Computed values

tetragonal ordered Zr0.5Ti0.5O2 (space group I-4m2), uniaxial strain ∥ [110]: +1%, transverse dimensions constant
functional: rigid-ion Morse (force field)
elastic strain energy: 1.292 meV per atom
tension-positive uniaxial stress: 3.180 GPa

orthorhombic ordered Ge0.5Si0.5O2 (space group Cmmm), uniaxial strain ∥ [100]: +3%, transverse dimensions constant
functional: PBEsol
reciprocal of the direction-averaged inverse hole effective mass: 1.310 m_0
elastic strain energy: 12.26 meV per atom
tension-positive uniaxial stress: 14.78 GPa

hexagonal CrSi2, at p = 3 GPa
functional: PBE
remark: without LO-TO splitting
highest Γ-point phonon frequency: 477 1/cm
measured: CrSi2 (P6422) at ambient pressure: highest zone-centre phonon = 456 cm⁻¹ (single crystal, 295 K, circularly polarised Raman)

cubic BiCs3 (space group Fm-3m)
functional: GW (G0W0@PBE)
calculated minimum vertical band gap: 1.588 eV

rhombohedral ordered Ga1.5Al0.5O3 (space group R3), uniaxial [0001] strain of +0.75%
functional: PET-OMat-S (machine-learned potential)
mean atomic volume: 9.8 Å3/atom

A15 CoV3, at the lattice parameters of V3Rh
functional: PBE
net spin moment: 0.00 Bohr magnetons per atom

NiAs-type CrTe (space group P63/mmc), ferromagnetic (10-10) sheets with alternating magnetization
functional: LDA
net spin moment: 0.00 Bohr magnetons per atom
measured: CrTe (P63/mmc): saturation moment per atom = 1.2 μB

trigonal Ga2In2SSe3 (space group P3m1)
functional: GW (G0W0@PBE)
calculated VBM–CBM gap: 1.30 eV

cubic Mg3Sb2P4 (space group P-43m), +3.6% biaxial (001) strain at constant perpendicular cell length
functional: PBEsol
density of electronic states g(E) within roughly 0.2 eV on either side of the Fermi level: 0.198 states/eV per atom
elastic strain energy: 21.58 meV per atom
average in-plane normal stress (+ tensile, − compressive): 3.593 GPa

orthorhombic Ca2Li2PAs (space group Pmm2)
functional: PET-MAD-S 1.6 (machine-learned potential)
lowest Γ-point phonon frequency excluding acoustic modes (imaginary reported as negative): 68.10 1/cm

W4S5Se3 (space group P3m1)
functional: PBE+D3(BJ)
m_e*: 0.64 m_0

trigonal ordered Hg0.5Zn0.5S (space group P3m1), uniaxial [11-20] strain of -3%
functional: PBEsol
mean atomic volume: 21.9 Å3/atom